Calculated properties

[DFT-HSE06] chalcopyrite copper indium sulfide (I-42d), +1.5% (001) biaxial strain: theoretical minimum direct band gap = 1.171 eV; vs observed: unstrained CuInS2 (chalcopyrite, I-42d): band gap = 1.5 eV
[HISS] GeSi3 (P2/m), -1.5% biaxial strain in the (010) plane, other dimensions held: theoretical band gap = 0.9 eV
[DFT-PBEsol] orthorhombic Si2CN4 (Aea2), strained +1.5% in shear between [001] and [100]: static relative permittivity = 7
[PET-MAD-S 1.6 (machine-learned potential)] cubic ScAgCuIn (F-43m): compression modulus = 84 GPa
[MACE-MPA-0 (machine-learned potential)] fcc palladium, -1.6% uniaxial deformation along [111]: atomic volume = 15 Å3/atom; vs observed: unstrained Pd (Fm-3m): volume = 14.71 Å³/atom (diffraction)
[B3PW91] tetragonal LaSeF (lanthanum fluoride selenide) (P4/nmm), fixed LaSF cell: theoretical minimum direct band gap = 2.214 eV; vs observed: unstrained LaSeF (P4/nmm): band gap = 2.3 eV (powder, diffuse reflectance)
[DFT-r2SCAN] defect chalcopyrite HgAl2Se4 (remark: doubtful: it includes the strain energy of another functional's geometry): formation energy = -0.8 eV atom⁻¹
[DFT-PBEsol] tetragonal InMg5 (P4/mmm): mean density of states in a window of roughly ±0.2 eV centred on E_F = 0.415 states/eV per atom, Drude plasma energy ħω_p averaged over directions = 8.018 eV, basal-plane Drude plasma energy ħω_p = 8.256 eV, Drude ħω_p (c-axis component) = 7.519 eV, ρ_0λ averaged over transport directions = 9.014 10⁻¹⁶ Ω m², (ρλ)_ab = 8.630 10⁻¹⁶ Ω m²
[rigid-ion Morse (force field)] Mg3ZnSi2O8 (Cm), +1% uniaxial strain along [001] (remark: without LO-TO splitting): highest optical phonon frequency at Γ = 876 cm-1
[DFT-HSE06] Rb2ThSnS4 (P2/m): theoretical band gap = 2.0 eV
[PET-OMat-S+D3(BJ) (machine-learned potential)] CuGa3As2Te2 (P-4m2), +1% biaxial strain in the (110) plane: atomic volume = 25 Å3/atom
[DFT-HSE06] orthorhombic La2Cu3Si (Pmm2): atomic volume = 22 Å3/atom
[AM05] rhombohedral MgCdZnTe3 (R3m): electron effective mass m* = 0.11 m0
[DFT (LDA)] orthorhombic Ti2Au2In3Ga (Fmmm) (remark: doubtful: it includes the strain energy of another functional's geometry): ΔH_mix relative to TiAuIn2 (P4/mmm) and TiAuGa2 (P4/mmm) = 24.05 meV atom⁻¹
[rVV10] PoTeSe4 (C2): atomic volume = 30 Å3/atom
[DFT (LDA)] trigonal AlGa3P4 (P3m1) (remark: without LO-TO splitting): highest optical phonon frequency at Γ = 450 cm-1
[DFT (LDA)] monoclinic Au2Te2S (C2/m) (remark: doubtful: it relaxed to a cell whose proportions differ from the given one's by over 8%): formation energy = 0.2 eV atom⁻¹
[DFT-PBEsol] orthorhombic BaO2 (barium peroxide) (Cmcm) (remark: doubtful): lattice parameter a = 5.994 Å, b-axis lattice constant = 7.720 Å
[WC] rutile SnO2 (P42/mnm), +2.4% biaxial strain in the (110) plane: theoretical minimum direct band gap = 0.526 eV; vs observed: unstrained SnO2 (tetragonal, P42/mnm): band gap = 3.54 eV (300 K)
[DFT-HSE06] manganese aluminum boride MAB phase (Cmmm), +2% uniaxial deformation along [100]: atomic volume = 9 Å3/atom; vs observed: unstrained Mn2AlB2 (Cmmm): volume = 9.35 Å³/atom (diffraction)
[vdW-DF3-opt2] tetragonal PtAu4 (I4/m): mean density of states in a window of roughly ±0.2 eV centred on E_F = 0.329 states/eV per atom
[PBEsol+SOC] cubic LaYGaZn (F-43m): mean density of states in a window of roughly ±0.2 eV centred on E_F = 0.904 states/eV per atom, avg. Fermi velocity v_F = 2.601 10⁵ m/s
[DD-r2SCANH] CdZn4S3Te2 (Imm2): theoretical band gap = 1.9 eV
[PET-OMat-S+D3(BJ) (machine-learned potential)] As2Se3 (Pnma), on the lattice of As2S3 (remark: without LO-TO splitting): highest optical phonon frequency at Γ = 257 cm-1
[DFT-r2SCAN] t-zirconia, P = 5 GPa: atomic volume = 11 Å3/atom; vs observed: ZrO2 (P42/nmc) at ambient pressure: volume = 11.16 Å³/atom (diffraction)
[MS1] orthorhombic Cs4Au2PAs (Amm2): atomic volume = 37 Å3/atom
[DFT (LDA)] monoclinic VW2 (C2/m) (remark: doubtful: it includes the strain energy of another functional's geometry): formation energy = -0.1 eV atom⁻¹
[PET-OMAD-S (machine-learned potential)] Al5P4As (Imm2): compression modulus = 79 GPa
[PET-OMat-S+D3(BJ) (machine-learned potential)] tetragonal MgHgTe2 (P-4m2), -0.5% (001) biaxial strain: atomic volume = 34 Å3/atom
[vdW-DF-cx] GaSF (R3m), at 6 GPa: theoretical minimum direct band gap = 3.503 eV
[MACE-MPA-0 (machine-learned potential)] Si3P4 (Fd-3m): atomic volume = 17 Å3/atom
[PET-OMat-S (machine-learned potential)] CsRb2InCl6 (R3): formation energy = -1.8 eV atom⁻¹